Computed values

DFT-PBEsol run on Ga2Al3Sb5 [C2] finished: mean atomic volume = 28.9 A^3/atom
MACE-MPA-0 (machine-learned potential) run on CsRbHfF6 [P3m1], +3% uniaxial strain along [11-20] finished: mean atomic volume = 20.2 A^3/atom
MACE-MPA-0 (machine-learned potential) run on ScTaO4 [P-4m2], at 3 GPa finished: mean atomic volume = 10.6 A^3/atom
DFT-PBEsol run on Co3Cu3Cd2N2 [P-4m2], +0.8% biaxial strain parallel to (001) finished: mean atomic volume = 11.4 A^3/atom
PET-OMAD-S+D3(BJ) (machine-learned potential) run on SnSSe [Cm], +1.2% biaxial strain parallel to (100) finished: mean atomic volume = 22.6 A^3/atom
PBE+U run on Li2NiV2O7 [P2_1] finished: mean atomic volume = 15.8 A^3/atom
DFT-PBE run on SiO2 [Pna2_1], under uniaxial strain of +3% in the [001] direction finished: mean atomic volume = 16.0 A^3/atom; vs expt.: unstrained SiO2 (P3121): volume = 12.62 Å³/atom (diffraction)
PET-OMAD-S+D3(BJ) (machine-learned potential) run on GeSc2SeTe3 [Imm2], under uniaxial strain of +1.5% in the [010] direction finished: mean atomic volume = 25.7 A^3/atom
DFT (LDA) run on Sn3CGe2 [P3m1] finished: mean atomic volume = 23.9 A^3/atom
rigid-ion Morse (force field) run on ordered Ge0.25Si0.75O2 [P3] finished: mean atomic volume = 17.6 A^3/atom
MACE-MPA-0 (machine-learned potential) run on Ga2AlP3 [I-4m2] finished: mean atomic volume = 20.8 A^3/atom
DFT-PBEsol run on Nb2C [P-3m1] finished: mean atomic volume = 13.8 A^3/atom
PBE+D4 run on AlB3N4 [Imm2] finished: mean atomic volume = 10.2 A^3/atom
DFT-PBE run on PbRuO3 [Pm-3m], at p = 10 GPa finished: mean atomic volume = 12.0 A^3/atom
DFT (LDA) run on ordered Ge0.125Si0.875 [R3] finished: mean atomic volume = 17.9 A^3/atom
rev-vdW-DF2 run on AlBNAs [P3m1] finished: mean atomic volume = 14.0 A^3/atom